formula	space group	case	theory	remark	result	observed
PtAu4	I4/m	+0.75% biaxial strain in the (100) plane	EAM (force field)	-	strain energy 0.879 meV atom⁻¹; direction-averaged in-plane stress σ_ip (positive for tension) 0.868 GPa	-
IrCuGa4	P4/mmm	-	PBEsol	-	mean atomic volume 16.4 A^3/atom	-
RbIn4I5	I4/m	-	PBEsol	-	harmonic mean of the directional hole effective masses 0.453 m0; modulus of rigidity (Hill average) 6.06 GPa; Hill Young's modulus E_H 16.17 GPa; C11 36.00 GPa; C12 9.74 GPa	-
Ta8AlGaGe2	P422	-	HSE06	-	computed band gap 0.00 eV	-
InAlB2P4	Pmm2	-	PET-OMat-S (machine-learned potential)	without LO-TO splitting	highest-frequency Γ mode without LO–TO splitting 639 cm-1	-
Sn3VS7Te	P3m1	-	PBEsol+DMFT	-	largest lasting magnetic moment of any d shell in the paramagnetic regime 1.376 Bohr magnetons; max. d-shell μ_inst 2.179 Bohr magnetons; quasiparticle mass enhancement 2.492	-
RhGaS	Pmn21	+2% uniaxial strain parallel to [010]	HSE06	-	computed E_g^dir 1.031 eV; strain energy 3.844 meV atom⁻¹; uniaxial normal stress (compression negative) 3.875 GPa	-
Na2Ag2TiS4	C222	-	r2SCAN	-	computed E_g^dir 1.927 eV	-
rock-salt InN	Fm-3m	-1.5% uniaxial strain along [110]	MS-B86bl	-	mean atomic volume 12.7 A^3/atom	unstrained InN (P63mc): volume = 15.39 Å³/atom (diffraction)
Hf2N2S	P-3m1	-	PBEsol	-	formation energy per atom -1.90 eV atom⁻¹	-
GaSiCN	P3m1	on the lattice of AlSiCN	MS2	-	computed band gap 3.48 eV	-
In2PbCl2Br2	C2/m	-	r2SCAN+rVV10	without LO-TO splitting	highest-frequency Γ mode without LO–TO splitting 187 cm-1	-
Cs2ZrCl6	P-3m1	+0.5% uniaxial strain parallel to [1-100]	r2SCAN	without LO-TO splitting	highest-frequency Γ mode without LO–TO splitting 320 cm-1	-
GaIn4As5	Cm	-	HISS	-	mean atomic volume 26.7 A^3/atom	-
K2PbSTe	P21/m	-	r2SCAN	-	volumetric mass density 3.771 g/cm³; ⟨d_NN⟩ 2.896 Å; lattice parameter a 9.109 Å; cell length b 4.535 Å; unit-cell edge length c 9.798 Å; β (conventional cell) 104.5 deg	-
Li2CuRh3S6	R-3	-	PBEsol0	-	mean atomic volume 14.9 A^3/atom	-